| formula | space group | case | functional | remark | result | observed |
|---|---|---|---|---|---|---|
| Ni6Si2B | P-62m | - | DFT (r2SCAN) | - | elastic shear modulus 87 GPa; elastic modulus (E) 231 GPa | - |
| Sn5Si | P2/m, No. 10 | - | DFT (r2SCAN) | - | theoretical band gap 0.00 eV | - |
| La3Hf4N3 | P-3 | - | DFT (r2SCAN) | - | volume 21.7 Å³/atom | - |
| Bi2CuCoO6 | P2_1/m, No. 11 | - | r2SCAN+U+rVV10 | - | formation energy -1.15 eV per atom | - |
| ZnAl2TaS6 | P2_1/c, No. 14 | - | r2SCAN+rVV10 | - | crystal density 4.15 g cm⁻³; energy relative to competing phases 55 meV per atom; cohesive energy Ec 4.76 eV per atom; density of states at the Fermi energy 0.13 per eV per atom | - |
| Fe3ScIr2O9 | P6_3/mcm, No. 193 | - | r2SCAN, by a search for non-collinear orders | - | total magnetization from a noncollinear calculation 0.00 μB per formula unit | - |
| PdRu2O4 | Pmn2_1, No. 31 | - | DFT (r2SCAN) | - | volume 11.9 Å³/atom | - |
| NiCr2GeO6 | R3, No. 146 | - | r2SCAN+U | - | largest atom-resolved magnetic moment 2.42 μ_B; μ0M 0.00 T; energy of the lowest non-ferromagnetic order relative to the ferromagnetic state -54 meV per magnetic atom | - |
| Co2Au2Se5 | Pm, No. 6 | - | r2SCAN+rVV10 | the magnetic order is undecided | magnetization M 0.21 Bohr magnetons per atom | - |
| Gd5Ru2O12 | C2/m, No. 12 | - | DFT (r2SCAN) | - | crystal density 7.59 g cm⁻³; energy relative to competing phases -27 meV per atom; cohesive energy Ec 6.44 eV per atom | - |
| Mg7B | Cmcm, No. 63 | - | DFT (r2SCAN) | - | crystal density 1.86 g cm⁻³; energy relative to competing phases 70 meV per atom; cohesive energy Ec 2.23 eV per atom; density of states at the Fermi energy 0.37 per eV per atom | - |
| B3 magnesium telluride | - | - | HSE06+D3 | - | volume 32.1 Å³/atom | MgTe (P63mc): volume = 33.00 Å³/atom (diffraction) |
| NbCrCo2 | Fm-3m, No. 225 | - | DFT (r2SCAN) | - | magnetization M 1.26 Bohr magnetons per atom | - |
| BaV2O2F8 | P622, No. 177 | - | a learned potential, harmonic, on a structure that the potential relaxed and DFT didn't | - | lowest Γ-point optical phonon frequency from a machine-learned potential (negative if imaginary) -47 cm-1; highest Γ-point phonon frequency without LO-TO splitting (machine-learning potential) 1094 cm-1; lowest phonon frequency at cell-doubling wavevectors from a machine-learning potential (negative if imaginary) -48 cm-1; largest imaginary phonon frequency from a machine-learning potential (given as negative, 0 if none) -48 cm-1; highest phonon frequency from a machine-learned interatomic potential 1094 cm-1 | - |
| GeV2S5 | P-4m2, No. 115 | - | r2SCAN+rVV10 | - | largest atom-resolved magnetic moment 1.45 μ_B; μ0M 0.00 T; energy of the lowest non-ferromagnetic order relative to the ferromagnetic state -19 meV per magnetic atom | - |
| CuFeSc2O5 | P-6m2, No. 187 | - | r2SCAN+U | - | theoretical minimum direct band gap 0.61 eV | - |
| LiNiMnRuO6 | R3, No. 146 | - | r2SCAN+U | - | elastic shear modulus 81 GPa; elastic modulus (E) 206 GPa | - |
| CaVO2 | Fd-3m | - | DFT (r2SCAN) | - | largest atom-resolved magnetic moment 2.13 μ_B; μ0M 0.00 T; energy of the lowest non-ferromagnetic order relative to the ferromagnetic state -202 meV per magnetic atom | - |
| Be2C | P63/mmc | - | r2SCANh | - | theoretical minimum direct band gap 3.14 eV; crystal density 2.39 g cm⁻³ | Be2C (Fm-3m): density = 2.44 g/cm³ (X-ray) |
| HfZr8Os3B12 | Pmm2, No. 25 | - | DFT (r2SCAN) | - | magnetization M 0.00 Bohr magnetons per atom | - |
| CoPd2Au2 | I4/mmm, No. 139 | - | DFT (r2SCAN) | - | volume 15.3 Å³/atom | - |
| K2Ba10Ca2Ni7O27 | C2, No. 5 | - | DFT (r2SCAN) | - | magnetization M 0.08 Bohr magnetons per atom | - |
| LaGeO2(PO4) | P21/c | - | r2SCAN+rVV10 | - | crystal density 5.12 g cm⁻³; energy relative to competing phases 171 meV per atom; cohesive energy Ec 5.91 eV per atom | - |
| PNTe | P-1 | - | r2SCAN+rVV10 | - | formation energy -0.11 eV per atom | - |
| YZrIrO6 | Pca2_1, No. 29 | - | r2SCAN+rVV10 | - | formation energy -2.67 eV per atom | - |
| SrPbAs2(101) slab | I-42d, No. 122 | - | r2SCAN+rVV10 | - | surface formation energy 0.28 J m⁻² | - |
| Co3Pd2Cu4H5 | I4/mmm, No. 139 | - | DFT (r2SCAN) | - | volume 8.8 Å³/atom | - |
| PtAu2CrO6 | Pn-3, No. 201 | - | r2SCAN+U | - | theoretical minimum direct band gap 0.66 eV | - |
| Nb2VN3 | P63/mmc | - | DFT (r2SCAN) | - | crystal density 7.54 g cm⁻³; energy relative to competing phases 42 meV per atom; cohesive energy Ec 6.62 eV per atom; density of states at the Fermi energy 0.32 per eV per atom | - |
| Zr3FeB4 | Pmmm, No. 47 | spin-restricted | DFT (r2SCAN) | - | formation energy -0.74 eV per atom | - |
| arsenic(III) telluride(11-20) slab | P6_3cm, No. 185 | - | r2SCAN+rVV10 | - | ionization potential (IP) 4.93 eV | - |
| Ni8Sn | I4/mmm, No. 139 | - | DFT-PBEsol | - | elastic shear modulus 83 GPa; elastic modulus (E) 221 GPa | - |